DFT results

At the DFT (r2SCAN) level, rhombohedral SrY5As4 in R-3m, #166 shows a formation energy per atom of -1.40 eV atom⁻¹.

At the DFT (PBE) level, tetragonal YCu2H in P4/nmm, #129 shows a formation energy per atom of -0.32 eV atom⁻¹.

At the DFT (r2SCAN) level, hexagonal BaNbS3 in P6_3/mmc, #194 shows a formation energy per atom of -1.74 eV atom⁻¹.

According to DFT (PBEsol), SrTl2In2 in I4/mmm has a formation energy per atom of -0.20 eV atom⁻¹.

According to hybrid DFT (HSE06), orthorhombic calcium zirconium trioxide has a formation energy per atom of -3.42 eV atom⁻¹. Experimentally, CaZrO3 (Pnma) has a formation enthalpy of -3.682 eV/atom (powder, 298.15 K, hydrofluoric acid solution calorimetry).

According to DFT (r2SCAN), tetragonal YMgPtIn4 in P4/mmm, #123 has a formation energy per atom of -0.56 eV atom⁻¹.

At the r²SCAN+rVV10 level, monoclinic (NH4)3Si4H8Cl3 in P2, #3 shows a formation energy per atom of -0.40 eV atom⁻¹.

At the r²SCAN+rVV10 level, Na3PS4 in I-43m shows a formation energy per atom of -1.05 eV atom⁻¹.